- rhombohedral In₂Ga₂S₃Se in R3m, -1% biaxial strain in the (0001) plane: HSE06+D3(BJ) (remark: without LO-TO splitting) maximum zone-center phonon frequency (no LO-TO splitting) 342 1/cm
- monoclinic In₂Al₂N₃Sb in Pm, +1.5% biaxial strain in the (100) plane: PET-OMat-S (machine-learned potential) (remark: without LO-TO splitting) maximum zone-center phonon frequency (no LO-TO splitting) 675 1/cm
- monoclinic Sn₂SSeTe₂ in Pm: r2SCAN+D3(BJ) average distance from the Sn site to its 6 nearest neighbors 2.802 Å
- rhombohedral Ta₃Mo₂ in R3̄m: HSE06 hybrid DFT (remark: without LO-TO splitting) maximum zone-center phonon frequency (no LO-TO splitting) 248 1/cm
- TaTi2C in P63/mmc, on the lattice of TaMo2C: GGA-PBEsol density of electronic states g(E) within roughly 0.2 eV on either side of the Fermi level 0.878 states/eV per atom
- tetragonal ZrTi₂W in P4/mmm: vdW-DF-cx cell volume per atom 17.7 Å3/atom
- trigonal BaRuAsO₆ in P312: HSE06 hybrid DFT (remark: not the ground state) E_f -1.65 eV per atom
- tetragonal LaScCu₂O₂Te₂ in P4mm: r2SCAN meta-GGA electron effective mass m* 0.87 mₑ
- orthorhombic MgTa₂O₆ in Amm2: r2SCAN+D3(BJ) cell volume per atom 16.8 Å3/atom [measured: MgTa2O6 (P42/mnm): volume = 11.38 Å³/atom (diffraction)]
- Sc6SiGeC2 in Fm-3m, -0.8% biaxial strain in the (001) plane: WC density of electronic states g(E) within roughly 0.2 eV on either side of the Fermi level 0.467 states/eV per atom
- 4H-ZnS, -1% uniaxial strain along [11-20]: r2SCAN meta-GGA mean transverse strain ε_trans 0.288 %
- orthorhombic HRhS₂ in Pmn2₁: r2SCAN+D3(BJ) calculated band gap 0.55 eV
- monoclinic As₄SeS₃Br₄ in Cm: PET-OMat-S+D3(BJ) (machine-learned potential) cell volume per atom 25.4 Å3/atom
- tetragonal PtAu₂In in I4̄m2: GGA-PBEsol ρ(300 K) 9.9 micro-ohm cm
- 3R-MoSe2 in R3m: r2SCAN meta-GGA calculated band gap 0.99 eV [measured: MoSe2 (R3m): optical gap = 1.54 eV (nanostructure, 1 layer, photoluminescence)]
- monoclinic Cd₃In₂GaBi₃S₃ in Cm, on the lattice of Cd3In2GaSb3S3: AM05 density of electronic states g(E) within roughly 0.4 eV on either side of the Fermi level 0.085 states/eV per atom
- orthorhombic CsIO₃ in Pmn2₁: PBE0-1/3+SOC calculated lowest direct bandgap 5.821 eV [measured: CsIO3 (R3m): band gap = 4.2 eV (powder)]
- rhombohedral Zr₂PdN in R3m, on the lattice of Ti2PdN: OFR2 density of electronic states g(E) within roughly 0.2 eV on either side of the Fermi level 0.423 states/eV per atom, Fermi-surface average of v_F 4.123 10⁵ m/s
- trigonal HfPtSSe₃ in P3m1: r2SCAN+SOC calculated band gap 0.48 eV
- tetragonal Cr₄IrRh₃ in I4/mmm: RPA@r2SCAN E_f -0.14 eV per atom
- trigonal MgTlO₆I in P312, at 8 GPa: r2SCAN+rVV10 cell volume per atom 11.4 Å3/atom
- tetragonal Pb₂C in I4̄m2: GGA-PBEsol frequency of the lowest Γ-point optical mode (negative values denote imaginary frequencies) 31.94 1/cm
- orthorhombic TiPd₂ in Immm: HSE06 hybrid DFT density of electronic states g(E) within roughly 0.2 eV on either side of the Fermi level 0.338 states/eV per atom, Fermi-surface average of v_F 5.445 10⁵ m/s
- tetragonal Zn₂GeO₄ in I4̄2m: DFT-LDA (remark: doubtful: it includes the strain energy of another functional's geometry) E_f -1.76 eV per atom
- tetragonal Ca₂SnBi in P4/mmm: DFT-LDA calculated band gap 0.00 eV
- rhombohedral CdCN₂ in R3̄m, +3.6% shear strain between [11-20] and [1-100]: HSE06 hybrid DFT frequency of the lowest Γ-point optical mode (negative values denote imaginary frequencies) 164.3 1/cm
- CsRbLi4P2 in Pmm2: r2SCAN meta-GGA E_f -0.65 eV per atom
- orthorhombic Ba₃Ti₂O₇ in Fmm2, -2.25% uniaxial strain along [010]: r2SCAN meta-GGA cell volume per atom 14.3 Å3/atom
- tetragonal RbNaZn₂P₂ in P4mm: r2SCAN meta-GGA E_f -0.50 eV per atom
- tetragonal CuAlSnS₄ in I4̄: HSE06 hybrid DFT (remark: without LO-TO splitting) maximum zone-center phonon frequency (no LO-TO splitting) 432 1/cm
- orthorhombic TiHf₂ in Cmmm: PET-OMat-S (machine-learned potential) (remark: without LO-TO splitting) maximum zone-center phonon frequency (no LO-TO splitting) 174 1/cm
- cubic CaTiO₃: optB88-vdW cell volume per atom 11.6 Å3/atom [measured: CaTiO3 (Pnma): volume = 11.17 Å³/atom (298 K, diffraction)]